{"compound": "wurtzite InN", "space_group": "P63mc", "system": "(21-30) surface", "method": "DFT (r2SCAN)", "surface energy [J m⁻²]": 1.5}
{"compound": "W3P", "space_group": "I-42m", "method": "DFT (r2SCAN)", "net magnetic moment μ [Bohr magnetons per atom]": 0.0}
{"compound": "ScP", "space_group": "P63/mmc", "measured": "ScP (Fm-3m): volume 18.74 Å³/atom (diffraction)", "method": "DFT (r2SCAN)", "volume per atom [Å^3/atom]": 19}
{"compound": "Zn3BeTe4", "space_group": "I-42m", "method": "r2SCAN+rVV10", "net magnetic moment μ [Bohr magnetons per atom]": 0.0}
{"compound": "Sr₁₅Ni₁₆TaO₄₈", "space_group": "P1, No. 1", "method": "r2SCAN+U", "remark": "the magnetic order is undecided", "largest atomic magnetic moment [μ_B]": 0.90, "magnetization [T]": 0.01, "min(E_non-FM) − EFM [meV per magnetic atom]": 0.0}
{"compound": "wolframite-type ScNbO4", "space_group": "P2/c", "system": "Sn on Sc's site", "method": "the study of a defect (r2SCAN, against HSE06's band edges)", "E_f(defect) at EF = (EV + EC)/2 for the most favorable chemical potentials [eV]": -0.80}
{"compound": "SrPd3Cu2", "space_group": "P6/mmm", "method": "r2SCAN+rVV10", "crystal density [g cm⁻³]": 8.60, "formation energy with respect to competing phases [meV atom⁻¹]": 11, "cohesion energy [eV per atom]": 4.30, "total DOS at the Fermi energy [per eV per atom]": 0.36}
{"compound": "LiAg₂PS₄", "space_group": "I-42m, No. 121", "method": "DFT (r2SCAN)", "crystal density [g cm⁻³]": 3.72, "formation energy with respect to competing phases [meV atom⁻¹]": 22, "cohesion energy [eV per atom]": 3.33}
{"compound": "Gd8Ga7AlO24", "space_group": "P-1", "system": "U: 5, valence: 3", "method": "r2SCAN+U, with Gd³⁺ and U = 5 eV", "uppermost filled 4f level position calculated with r2SCAN + Hubbard U [eV]": -4.7, "lowest empty 4f level in r2SCAN+U [eV]": 7.1}
{"compound": "ordered Cd₀.₂₅Zn₀.₇₅Te", "space_group": "P-43m, No. 215", "method": "hybrid DFT (HSE06)", "calculated bandgap energy [eV]": 2.0}
{"compound": "Zn2SiO5", "space_group": "Imm2", "method": "a fit to the RPA's screening (on r2SCAN's bands)", "screening parameter μ [Å⁻¹]": 1.35}
{"compound": "Ga₈Sb₇N", "space_group": "F-43m, No. 216", "method": "DFT (r2SCAN)", "net magnetic moment μ [Bohr magnetons per atom]": 0.0}
{"compound": "HfOsSi", "space_group": "P-62m, No. 189", "method": "DFT (r2SCAN)", "crystal density [g cm⁻³]": 14.08, "formation energy with respect to competing phases [meV atom⁻¹]": 18, "cohesion energy [eV per atom]": 7.27, "total DOS at the Fermi energy [per eV per atom]": 0.40}
{"compound": "rock-salt CaSe", "space_group": "Fm-3m", "system": "interstitial He", "method": "DFT (r2SCAN)", "remark": "in a cell of 16 atoms", "binding energy Eb of one inserted He atom [eV]": -1.15, "V(host + one He atom) − V(host) [Å3]": 7.4}
{"compound": "KNaMg3O4", "space_group": "P-1", "system": "elements: metals", "method": "DFT (r2SCAN)", "formation energy E_f of the most favorable swap defect between two different elements [eV]": -0.44}
{"compound": "Ca₃Nb₂O₈", "space_group": "R-3m, No. 166", "measured": "Ca3Nb2O8 (phase not stated): density 4.23 g/cm³", "method": "DFT (r2SCAN)", "crystal density [g cm⁻³]": 3.69, "formation energy with respect to competing phases [meV atom⁻¹]": 78, "cohesion energy [eV per atom]": 6.37}